When SrPbF₆ (strontium hexafluoroplumbate(IV)) (space group R-3, #148) ([1-100], [11-20] shear strain component = +2.25%) is calculated with r2SCAN meta-GGA (remark: without LO-TO splitting), the ω_max(Γ) is 555 cm⁻¹.
Experiment gives CoSi (P213) a highest zone-centre phonon of 420 cm⁻¹ (single crystal, infrared reflectivity). We ran AM05 on CsCl-type cobalt monosilicide (remark: without LO-TO splitting) and found that its ω_max(Γ) is 299 cm⁻¹.
We ran MACE-MPA-0 (machine-learned potential) on Sc₂NiAl (space group P4/mmm, #123) (at the lattice parameters of Sc₂NiIn) (remark: without LO-TO splitting) and found that its ω_max(Γ) is 224 cm⁻¹.
Experiment gives unstrained SiO2 (P41212) a highest zone-centre phonon of 1196 cm⁻¹ (powder, infrared spectroscopy). When α-cristobalite silicon(IV) oxide ((110)-plane biaxial strain: +2%) is calculated with r2SCAN meta-GGA (remark: without LO-TO splitting), the ω_max(Γ) is 1210 cm⁻¹.
We ran rev-vdW-DF2 on beta-MoB (space group Cmcm) (remark: without LO-TO splitting) and found that its ω_max(Γ) is 669 cm⁻¹.
When Pb₂SeTe (space group P4/nmm, #129) is calculated with PET-OMat-S (machine-learned potential) (remark: without LO-TO splitting), the ω_max(Γ) is 120 cm⁻¹.
We ran DFT (PBEsol) on La4O (space group Pm-3m) (-0.8% biaxial strain in the (110) plane) (remark: without LO-TO splitting) and found that its ω_max(Γ) is 299 cm⁻¹.
When Cs₃RbTe₂ (space group P-4m2, #115) (P = 0.5 GPa) is calculated with DFT (PBEsol) (remark: without LO-TO splitting), the ω_max(Γ) is 87 cm⁻¹.
When MgCd₃S₄ (space group P-43m, #215) ((001)-plane biaxial strain: -2.4%) is calculated with DFT (PBEsol) (remark: without LO-TO splitting), the ω_max(Γ) is 346 cm⁻¹.
We ran r2SCAN meta-GGA on LuCuO2 (space group P63/mmc) (remark: without LO-TO splitting) and found that its ω_max(Γ) is 743 cm⁻¹.
When Sn₄S₇Te (space group R3m, #160) is calculated with r2SCAN meta-GGA (remark: without LO-TO splitting), the ω_max(Γ) is 313 cm⁻¹.
When In2C3N6 (space group C2/m) (+1.5% uniaxial strain along [100]) is calculated with DFT (PBEsol) (remark: without LO-TO splitting), the ω_max(Γ) is 2093 cm⁻¹.